cubic Al1 Au1 Hf1 (F-43m) was studied in HSE06, where its calculated bandgap energy equals 0.98 eV. tetragonal Ru2 Ta3 (P4/mmm) (pressure: 3 GPa) was studied in PBEsol, where its DOS near EF (about ±0.2 eV) equals 0.950 states/eV per atom. K2NiF4-type Ba2SnO4 (-1.2% (001) biaxial strain) was studied in vdW-DF-C09 (remark: without LO-TO splitting), where its highest optical phonon frequency at Γ equals 664 cm⁻¹. Within PET-OMat-S (machine-learned potential), orthorhombic Al4 Bi2 P1 Sb1 (Pmm2) is found to have a V/N of 29.0 Å³/atom. Within GW (G0W0 from PBE), 2H-AlP is found to have a calculated minimum direct energy gap of 3.257 eV. In experiments on AlP (zincblende, F-43m), the smallest direct gap is 3.62 eV (298 K). rhombohedral Ge2 Sb1 V1 (R3m) (+2.4% (0001) biaxial strain) was studied in LDA, where its DOS near EF (about ±0.2 eV) equals 0.767 states/eV per atom, its avg. Fermi velocity vF equals 2.416 10⁵ m/s, its energy relative to the unstrained structure equals 8.891 meV/atom and its average in-plane normal stress (+ tensile, − compressive) equals 2.952 GPa. orthorhombic Hf1 O8 Ti1 Zr2 (C222) was studied in MACE-MPA-0 (machine-learned potential), where its formation energy from the elements equals -3.47 eV/atom. antiperovskite Rb3AuO was studied in SCAN, where its V/N equals 33.2 Å³/atom. When it is measured, the volume is 33.29 Å³/atom (diffraction). hexagonal ordered Hf0.5Ti0.5O2 (P63) was studied in PBEsol, where its V/N equals 26.9 Å³/atom. Within PBE, tetragonal ordered Cd0.2Hg0.8S (I-4m2) (uniaxial strain ∥ [110]: +3%) is found to have an energy relative to the unstrained structure of 1.824 meV/atom and a uniaxial stress (+ tensile, − compressive) of 0.788 GPa. monoclinic Ag3 Cu2 Pd1 Sn2 (Pm) was studied in PBEsol, where its formation energy from the elements equals -0.10 eV/atom. Within PBEsol, trigonal Cr1 N2 Ta1 (P3m1) (ferromagnetic) is found to have a DOS near EF (about ±0.4 eV) of 0.544 states/eV per atom, a spin polarization near the Fermi level of -7.75 % and a max. atomic spin moment ms of 1.455 μB. trigonal In1 N3 Sc1 Y1 (P-3m1) (+2% (0001) biaxial strain) was studied in PBE, where its orientationally averaged effective hole mass (harmonic average) equals 0.597 mₑ and its average in-plane normal stress (+ tensile, − compressive) equals 7.126 GPa. L12 MnPd3 (Pm-3m) was studied in WC, where its DOS near EF (about ±0.2 eV) equals 1.017 states/eV per atom, its spin polarization near the Fermi level equals -0.87 % and its max. atomic spin moment ms equals 3.741 μB. Measurements on MnPd3 (long-period Cu3Au-type superlattice, I4/mmm) find an ordered moment of 4.1 μB (powder, for Mn, neutron diffraction). cubic Ag1 Al1 Co1 Ir1 (F-43m) was studied in PBE (remark: without LO-TO splitting), where its highest optical phonon frequency at Γ equals 259 cm⁻¹. Within PBEsol, monoclinic Cr1 O2 Pt1 (C2/m) is found to have a V/N of 10.7 Å³/atom. Within PBE, Hg4SnSe4Te (R3m) (remark: doubtful) is found to have a lattice constant c of 51.23 Å. tetragonal Ru2 Ti1 W1 (P4/mmm) was studied in MS2, where its V/N equals 14.3 Å³/atom. InGaSSe (P-6m2) (-0.75% biaxial strain in the (0001) plane) was studied in PET-OMAD-S+D3(BJ) (machine-learned potential), where its softest optical mode frequency at q = 0 (negative if unstable) equals 24.43 cm⁻¹. Within PBE, monoclinic Al1 Ga2 In1 O6 (Cm) is found to have a formation energy from the elements of -2.04 eV/atom. tetragonal Ba2 O6 Pb1 Zr1 (P4/mmm) was studied in LDA, where its calculated bandgap energy equals 1.31 eV. Pb2SnTiO6 (R3m) was studied in AM05 (remark: doubtful: it includes the strain energy of another functional's geometry), where its ΔE relative to P21/c equals -1.86 meV/atom. tetragonal ordered Hf0.5Zr0.5Al3 (I4mm) was studied in PBE, where its DOS near EF (about ±0.2 eV) equals 0.281 states/eV per atom. Within GW (G0W0 from PBE), InGa3Se3S (P3m1) (at 4 GPa) is found to have a calculated minimum direct energy gap of 1.619 eV.